- trigonal zirconium tin platinum sulfide (Zr$_{2}$SnPtS$_{8}$) [P3m1]: r²SCAN0 calculated direct gap E$_{g}$,dir 2.865 eV
- cubic AlB$_{3}$N$_{4}$ [P$\bar{4}$3m], under 16 GPa pressure: r²SCAN calculated direct gap E$_{g}$,dir 4.179 eV
- Mg2AsN3 [Cmc21], on the lattice of Mg2SbN3: GW (G0W0 from r²SCAN) calculated direct gap E$_{g}$,dir 3.861 eV
- monoclinic indium gallium aluminum phosphide (InGaAlP$_{3}$) [Cm], fixed InGaAlAs$_{3}$ cell: SCAN calculated direct gap E$_{g}$,dir 1.288 eV
- trigonal La$_{4}$Sb$_{2}$S$_{3}$ [P$\bar{3}$m1]: HSE06+D3(BJ) calculated direct gap E$_{g}$,dir 1.235 eV, hole effective mass m$_{h}$* harmonically averaged over directions 0.368 m0, modulus of rigidity (Hill average) 12.22 GPa, aggregate Young's modulus Y (VRH) 33.58 GPa, elastic stiffness coefficient c$_{11}$ 95.95 GPa, elastic stiffness coefficient c$_{12}$ 36.75 GPa
- triclinic KB$_{3}$S$_{5}$ [P1], +2.4% [010] uniaxial strain, lateral dimensions fixed: GW (G0W0 from HSE06) calculated direct gap E$_{g}$,dir 4.774 eV
- tetragonal ordered Cd$_{0.5}$Hg$_{0.5}$S [I$\bar{4}$2d]: MGGAC calculated direct gap E$_{g}$,dir 1.248 eV
- Sr2In2Si2PN5 [P1]: r²SCAN+SOC calculated direct gap E$_{g}$,dir 1.973 eV
- tetragonal CuGa$_{3}$Sb$_{2}$Te$_{2}$ [P$\bar{4}$m2], fixed CuGa$_{3}$As$_{2}$Te$_{2}$ cell: HSE06 calculated direct gap E$_{g}$,dir 1.195 eV
- tetragonal cesium hydrosulfide [I4mm]: PBE0 calculated direct gap E$_{g}$,dir 4.684 eV
- MoSiGe [P3212]: BEEF-vdW (remark: doubtful: the gap is so narrow that the bands may be crossed or inverted) calculated direct gap E$_{g}$,dir 0.397 eV
- tetragonal strontium scandium oxide (Sr$_{3}$Sc$_{2}$O$_{6}$) [I4/mmm]: M06-SX calculated direct gap E$_{g}$,dir 4.072 eV
- cubic barium aluminum tantalate [Fm$\bar{3}$m]: GGA-PBEsol calculated direct gap E$_{g}$,dir 3.654 eV
- cubic francium potassium yttrium iodide (Fr$_{2}$KYI$_{6}$) [Fm$\bar{3}$m]: SCAN+rVV10 calculated direct gap E$_{g}$,dir 3.705 eV
- β-strontium cyanamide [R$\bar{3}$m]: LDA calculated direct gap E$_{g}$,dir 3.949 eV
- hexagonal diamond silicon [P6$_{3}$/mmc], -1% (11$\bar{2}$0) biaxial strain: QSGW calculated direct gap E$_{g}$,dir 1.714 eV [lab value: unstrained Si (phase not stated): smallest direct gap 3.4 eV (4.2 K, at Γ point)]
- tetragonal ordered BeCd$_{0.5}$Hg$_{0.5}$S$_{2}$ [I$\bar{4}$]: HSE06 calculated direct gap E$_{g}$,dir 2.903 eV
- tetragonal silicon ditelluride [I$\bar{4}$2d]: HSE06 calculated direct gap E$_{g}$,dir 2.235 eV
- rhombohedral ordered Ga$_{0.5}$Al$_{0.5}$N [R$\bar{3}$m], +2.4% uniaxial strain parallel to [11$\bar{2}$0]: TASK calculated direct gap E$_{g}$,dir 4.272 eV
- hexagonal barium magnesium chloride (Ba$_{2}$MgCl$_{6}$) [P$\bar{6}$2m]: HSE06 calculated direct gap E$_{g}$,dir 4.839 eV
- orthorhombic bismuth metasilicate [Cmc2$_{1}$]: DD-RSH-CAM calculated direct gap E$_{g}$,dir 4.876 eV
- tetragonal magnesium tin nitride [I4$_{1}$/amd]: r²SCAN calculated direct gap E$_{g}$,dir 2.419 eV [lab value: MgSnN2 (alloy, Fm-3m): band gap 2.3 eV]
- monoclinic In$_{2}$Al$_{2}$NP$_{3}$ [C2], fixed Ga$_{2}$Al$_{2}$NP$_{3}$ cell: vdW-DF3-opt2 calculated direct gap E$_{g}$,dir 0.597 eV
- rhombohedral ordered Sn$_{0.1}$Ge$_{0.1}$Si$_{0.8}$ [R3m]: GFN1-xTB (tight binding) (remark: doubtful: the gap is so narrow that the bands may be crossed or inverted) calculated direct gap E$_{g}$,dir 0.430 eV